platinum (Pt), uniaxial strain ε = -1.2% along [001]
functional: BLYP
V/N: 16.5 Å3/atom
measured: unstrained Pt (Fm-3m): volume 15.09 Å³/atom (diffraction)

SrCo$_{2}$NiF$_{8}$ (No. 10)
functional: MACE-MPA-0 (machine-learned potential)
remark: not the ground state; doubtful
V/N: 13.9 Å3/atom